Calculated properties

We ran r²SCAN on Nb2Si3C5 (I-4m2) (-1.2% biaxial strain in the (001) plane) and found that its volume is 11.7 A^3/atom. When V6Cr2Mo3In (Immm, orthorhombic) (at 9 GPa) is calculated with GGA-PBEsol, the density of states within about 0.4 eV of the Fermi energy is 0.781 states/eV per atom. We ran GGA-PBEsol on Y3MnAl3SiGe (P-6, hexagonal) (spins alternating (0001) planes) and found that its magnetization M is 0.00 μ_B/atom. When wurtzite boron phosphide (+2.25% shear strain between [1-100] and [11-20]) is calculated with GFN1-xTB (tight binding), the hole conductivity effective mass (directional harmonic mean) is 0.302 mₑ, the strain energy is 2.684 meV/atom and the σ_shear is 3.193 GPa. We ran r²SCAN on ordered Hf0.5Zr0.5Sb0.5As0.5 (P-6m2, hexagonal) and found that its volume is 22.0 A^3/atom. We ran r²SCAN on Na2GeI4 (I4/mmm, tetragonal) and found that its m_e* is 0.14 mₑ. When Cs2Se5 (C2/m, monoclinic) is calculated with LMBJ, the m_e* is 0.59 mₑ. When LiCo3C (Pm-3m, cubic) is calculated with GGA-PBEsol, the magnetization M is 0.40 μ_B/atom. We ran PBEsol+DMFT on NiB4 (R-3m, rhombohedral) and found that its long-time d-shell moment in the paramagnet (maximum over sites) is 0.017 μ_B, its maximum instantaneous local moment of a d shell is 1.050 μ_B and its quasiparticle mass enhancement 1/Z is 1.058. When AlBiSe (Pnma, orthorhombic) (on the lattice of AlBiTe) is calculated with mBEEF (remark: doubtful), the absorption index k at 589 nm is 0.654. When ordered SrHf0.5Ti0.5O3 (P4mm, tetragonal) is calculated with GGA-PBEsol, the volume is 12.8 A^3/atom. When CoPt3Ni2Si3 (Imm2, orthorhombic) (+0.5% uniaxial strain along [001]) is calculated with PET-OMat-S (machine-learned potential), the volume is 13.6 A^3/atom. We ran GGA-PBEsol on CdCrF6 (R-3) and found that its volume is 13.6 A^3/atom. Experiment gives it a volume of 13.42 Å³/atom (diffraction). We ran r²SCAN on NaLaZr2O6 (C2/c, monoclinic) and found that its ΔE_f is -3.38 eV atom⁻¹. When Eu2MnH6 (P-3m1, trigonal) is calculated with TM, the magnetization M is 1.58 μ_B/atom. We ran LDA on RbHg2GaTe4 (I222, orthorhombic) and found that its computed band gap E_g is 0.72 eV. When LiAu2 (Fd-3m) is calculated with GGA-PBEsol, the frequency of the lowest Γ-point optical mode (negative values denote imaginary frequencies) is 33.68 cm⁻¹. We ran HSE on Pb4CdS3Se2 (I4/mmm, tetragonal) (+2.4% uniaxial strain along [001]) and found that its lattice parameter a is 4.260 Å, its c is 30.35 Å, its crystal density is 7.209 g cm⁻³, its average nearest-neighbour interatomic distance is 2.748 Å, its shortest Se–X distance (X in the first shell) is 2.690 Å and its maximum first-shell Se–neighbour separation r_max is 3.493 Å. When zirconium dialuminide (P6_222, hexagonal) is calculated with GGA-PBEsol, the ΔE_f is -0.15 eV atom⁻¹. In the lab, ZrAl2 (P63/mmc) shows a formation enthalpy of -0.508 eV per atom (give or take 0.024, at 298 K, from a review of thermodynamic studies). When Pb3Mg2Se2Te3 (Immm, orthorhombic) is calculated with MACE-MPA-0 (machine-learned potential), the ΔE_f is -0.65 eV atom⁻¹. When Ta2GaC MAX phase (P63/mmc) is calculated with SOGGA, the computed band gap E_g is 0.00 eV. When SnAg2SbBi2 (Cm, monoclinic) is calculated with GGA-PBEsol, the frequency of the lowest Γ-point optical mode (negative values denote imaginary frequencies) is 38.26 cm⁻¹. When ordered In0.6Al0.4P0.6As0.4 (R3m, rhombohedral) (-3.6% biaxial strain in the (0001) plane) is calculated with PET-OMat-S+D3(BJ) (machine-learned potential), the strain energy is 29.23 meV/atom and the ⟨σ_∥⟩ (tension positive) is -5.494 GPa. We ran HSE on Ir3AgCu4 (Cm, monoclinic) (+0.5% biaxial strain in the (001) plane) and found that its density of states within about 0.2 eV of the Fermi energy is 0.740 states/eV per atom.